Simulation summary

Ti6NbBi (Amm2), Sb substituting for Bi, 1 in 4; HSE06 hybrid DFT; density of states within about 0.4 eV of the Fermi energy 0.745 states/eV per atom
Sr4CaCdP2Bi2 (P4/mmm); r2SCAN meta-GGA; ΔE_f -1.0 eV per atom
CdK2SiTe4, thin film exposing the (100) face, thickness: approx. 13 Å, indexing: ordered cell, substitution: Se for outermost Te; r2SCAN meta-GGA; E_vac − E_CBM 3.6 eV
Ni5SiZr (No. 123); HSE06 hybrid DFT; density of states within about 0.4 eV of the Fermi energy 0.237 states/eV per atom
Ca2N2Ni (No. 139); HSE06 hybrid DFT; unit-cell parameter a 3.563 Å; c-axis length 12.17 Å; vs expt.: a = 3.572, c = 12.194 Å (297 K, diffraction)
La2Rh, thin film exposing the (11-20) face, roughly 8 Å in thickness, outermost La sites occupied by Y; optB88-vdW; density of states within about 0.2 eV of the Fermi energy 1.089 states/eV per atom
(100)-oriented ordered Sr0.5Ca0.5Te2 surface (No. 125), 6.8 Å slab; MACE-MPA-0 (machine-learned potential); surface energy per unit area 0.3 J/m2
ScNbO4 (C2/m), Cd substituting for Sc, 1 in 6; r2SCAN+rVV10; M_tot per cell 1 Bohr magnetons; largest on-site spin moment 0.562 Bohr magnetons
InAl4P2As3 (I-4m2), Cd substituting for In, 1 in 5; r2SCAN meta-GGA; unit-cell parameter a 3.995 Å; c-axis length 28.67 Å; average of the 4 shortest interatomic distances from the doping site 2.600 Å; lattice volume change on a per-atom basis -0.073 %
ordered Mg1.5Cd0.5SnO4 (No. 6); r2SCAN+D3(BJ)-ATM; average volume per atom 11 Å³/atom
AuLi5O4 (No. 12); DD-PBE0; calculated largest spacing between adjacent energy levels near the Fermi level 5.014 eV; calculated HOMO-LUMO gap 5.014 eV
Ba2AuCu, (11-20) film, about 9 Å thick, with Li for the outermost Au; r2SCAN meta-GGA; electron work function 2.5 eV
FeNb2Te6 (No. 12); r2SCAN+rVV10 (remark: doubtful: it includes the strain energy of another functional's geometry); ΔE_f -0.3 eV per atom
(111)-oriented Rh3Sn surface (No. 221), 6.8 Å slab; r2SCAN meta-GGA; density of states within about 0.2 eV of the Fermi energy 0.839 states/eV per atom
MnO4Ti (No. 14); HSE06 hybrid DFT; calculated largest spacing between adjacent energy levels near the Fermi level 2.144 eV; calculated HOMO-LUMO gap 2.144 eV; largest on-site spin moment 2.702 Bohr magnetons
AlCaGa2Pd4 (No. 166), neutral aluminum on the gallium site, 32-site supercell; r2SCAN-L; density of states within about 0.4 eV of the Fermi energy 0.338 states/eV per atom
(010)-oriented Li2NbO3 surface (No. 12), 8.8 Å slab; HSE12+SOC; IP 5.0 eV
LaAgGeTe3 (P21/m); HSEsol; calculated largest spacing between adjacent energy levels near the Fermi level 1.280 eV; calculated HOMO-LUMO gap 1.280 eV
ordered Sr0.5Ca2.5Mg2 (No. 123), sodium on the calcium site (site 2 of 3), substitution level 1/20; HSE06 hybrid DFT; density of states within about 0.4 eV of the Fermi energy 0.766 states/eV per atom
SSe7Sn3Ta (No. 6), neutral oxygen interstitial, 24-atom supercell, elemental reference states; DFT (PBEsol) (remark: doubtful: it includes the strain energy of another functional's geometry); defect formation energy -1.2 eV
Tl5BiSe4 (C2/m); DFT (PBEsol) (remark: without LO-TO splitting); highest optical phonon frequency at Γ 147 cm⁻¹
La3Pd (Cmcm); vdW-DF2; density of states within about 0.4 eV of the Fermi energy 1.401 states/eV per atom
Mg2GeSiO6 (P21/c), (010) surface, 10.1 Å film; HISS; IP 8.0 eV
AgCo9Cu2 (No. 12), platinum on the copper site, substitution level 1/8; r2SCAN meta-GGA; density of states within about 0.4 eV of the Fermi energy 0.818 states/eV per atom; near-E_F spin polarization -67.82 %; M_tot per cell 69.2 Bohr magnetons; largest on-site spin moment 2.020 Bohr magnetons